DFT results

Compound, Space group, Case, Theory, Remark, Result, observed
BP, -, "(110)-oriented film, about 11 Å thick", vdW-DF-C09, -, electron affinity 5.25 eV, -
WSeTe, "P63mc, No. 186", "2D form, 2 layers", HSE06@PBE, -, theoretical smallest direct gap 1.294 eV, -
CaPbMg4S6O24, P-3, -, SevenNet-l3i5 (machine-learned potential), -, transverse speed of sound in a polycrystal 3.152 km/s; elastic Debye temperature 437.2 K, -
SnGe, "R-3m, No. 166", -, DFT-LDA, -, density of states within about 0.2 eV of the Fermi level 0.184 states/eV per atom; mean Fermi velocity 5.500 10⁵ m/s, -
alpha-GeS, -, "2D form, 2 layers", HSE06@PBE, -, electron affinity 3.19 eV, GeS (Pnma): electron affinity = 4.11 eV (photoemission ionisation energy minus band gap)
Zr2CN, "P4/mmm, No. 123", "(1 1 0) surface, 9.2 Å film", PET-MAD-S 1.6 (machine-learned potential), -, surface energy 1.61 J/m2, -
NbW3Se4Te4, "Pm, No. 6", -, PBE+D3(BJ), -, lattice constant a 5.933 Å; lattice constant b 3.420 Å; lattice constant c 13.21 Å; density 9.110 g/cm³; mean distance to the nearest neighbour 2.613 Å; β of the conventional cell 90.02 °, -
CoAl2, "I4/mmm, No. 139", "(0 0 1) surface, 16.6 Å film", GGA-PBEsol, -, surface energy 1.82 J/m2, -
YScAlInN4, Pmm2, -, PET-OMat-S+D3(BJ) (machine-learned potential), -, highest zone-centre vibration of the computed cell 655.7 cm⁻¹, -
D022 ZrAl3, I4/mmm, "(100) surface, 7.9 Å film", GGA-PBEsol, -, work function 4.24 eV, "ZrAl3 (phase not stated): work function = 3.31 eV (1400 K, approximate)"
rock-salt RbF, Fm-3m, "(001) surface, 5.7 Å film", SevenNet-0+D3(BJ) (machine-learned potential), -, surface energy 0.26 J/m2, -
LaGe2TaO8, I-4m2, -, GGA-PBEsol, doubtful, mean distance from Ge to its 4 nearest neighbours 1.781 Å, -
MgZnO2, "P3m1, No. 156", "(11-20) surface, 6.5 Å film", GGA-PBEsol, -, ionization potential 5.81 eV, -
InGaScAlO6, "R3, No. 146", -, RPBE, -, theoretical band gap 3.09 eV, -
Ba2SnPbZr4O12, "Amm2, No. 38", -, MACE-MPA-0 (machine-learned potential), -, formation energy -2.98 eV/atom, -
WMoO6, "Amm2, No. 38", "2D form, 2 layers", rev-vdW-DF2, -, cleavage energy 0.30 J/m2, -
KSrNbPO6, "F-43m, No. 216", "neutral vacant strontium site (Vac_Sr), 40-atom cell, from the pure elements", GGA-PBEsol, -, formation energy 2.28 eV, -
In4Se3S, Cm, "sheet, 2 layers", PBEsol+D3(BJ), doubtful, ionization potential 5.82 eV, -
Fe2Co3, I4/mmm, "neutral Fe-on-Co antisite (14-fold site), 25-atom cell, Fe-rich", GGA-PBE, -, formation energy -0.11 eV, -
Hf2ZrTi2N5, "I4/mmm, No. 139", -, DFT-LDA, -, density of states within about 0.4 eV of the Fermi level 0.350 states/eV per atom, -
TiSnS2Se2, P2/m, "sheet, 1 layer", optB88-vdW, doubtful: it includes the strain energy of another functional's geometry, cleavage energy 0.35 J/m2, -
Ba2ZrTiO6, "Fm-3m, No. 225", "neutral vacant oxygen site (Vac_O) (site 2 of 3), 30-atom cell", GGA-PBEsol, doubtful, theoretical widest gap near the Fermi level 2.036 eV, "undoped Ba2ZrTiO6 (alloy, Pm-3m): band gap = 3.3 eV (diffuse reflectance)"
ZrTiSi4, "Amm2, No. 38", -, GGA-PBE, doubtful: it includes the strain energy of another functional's geometry, formation energy -0.60 eV/atom, -
Li2TaNbO6, R-3, "(11-20) surface, 7.8 Å film", WC, -, ionization potential 6.87 eV, -